DFT results

formula & symmetry & functional & volume [Å³/atom] & experiment \\
\hline
PbCu2F6 & C2 & r2SCAN & 14 & - \\
LaCrO3 & R-3 & PBE & 13 & LaCrO3 (Pnma): volume 11.71 Å³/atom (298 K, diffraction) \\
Ca2PtGa & Amm2 & r2SCAN & 25 & - \\
Hg3CdS4 & P3121 & r2SCAN & 24 & - \\
Cu2B2S3 & Cmcm & r2SCAN & 14 & - \\
half-Heusler TbNiSb & F-43m & r2SCAN & 21 & volume 21.11 Å³/atom (diffraction) \\
KAuF4 & I4/mcm & r2SCAN & 17 & volume 17.01 Å³/atom (diffraction) \\
Pb2Bi4Sb2Te11 & R-3m & r2SCAN & 36 & - \\